DFT results

r²SCAN predicts that a neutral As-on-Al antisite (site 2 of 2) in GaAl4As5 in Imm2 (30-atom cell, from the pure elements) (remark: doubtful: it includes the strain energy of another functional's geometry) has a formation energy of 2.54 eV.
GGA-PBE predicts that the (100) facet of CHfNZr in Pmn21 (8.1 Å thick film) has a mean distance to the nearest neighbour of 2.170 Å, a distance between the film's outermost nuclei of 6.399 Å and a shortest distance between two atoms of 2.057 Å.
DFT-LDA predicts that a neutral vacancy on the vanadium sublattice (v_V) in MoS2Se2V in P-6m2 (simulation box of 24 atoms) has a density of states within about 0.4 eV of the Fermi level of 0.448 states/eV per atom, a net spin moment of the cell of 0.000 μB and a largest spin moment on one atom of 0.000 μB.
GGA-PBE gives double perovskite Sr2LiReO6 in Fm-3m a formation energy of -2.33 eV per atom.
DFT-LDA gives the (11-20) facet of MoN2Ti in P-6m2 (7.1 Å thick film) a density of states within about 0.2 eV of the Fermi level of 0.641 states/eV per atom.
HSE gives the (11-20) facet of Cd3S2Se in P3m1 (4.3 Å thick film) a calculated band gap of 2.97 eV.
DFT-LDA gives α-Ga2O3 in R-3c a static dielectric constant of 13.9. Experimentally, Ga2O3 (alpha, corundum, R-3c) has a static permittivity of 12.14 (film, in the basal plane, 300 K, infrared ellipsometry with LST relation).
GGA-PBEsol predicts that a neutral vacancy on the Hf sublattice (V_Hf) in cubic Laves phase HfMo2 (24-site supercell, μ_Hf at the Hf-rich limit) has a formation energy of 5.81 eV.
DFT-LDA predicts that the (100) facet of AuGa in Pnma (12.4 Å thick film) (remark: doubtful: it includes the strain energy of another functional's geometry) has a surface energy of 1.19 J/m².
GGA-PBEsol gives Zr substituting for Ti in TiNbSi4 in F222 (25% Zr) a density of states within about 0.4 eV of the Fermi level of 0.267 states/eV per atom.
GGA-PBE gives GeHf2 in I4/mcm (at a (001) biaxial strain of -2%) a density of states within about 0.4 eV of the Fermi level of 0.483 states/eV per atom.
GGA-PBE predicts that the (100) facet of C2GeSi3 in Imm2 (9.4 Å thick film) has an electron affinity of 4.80 eV.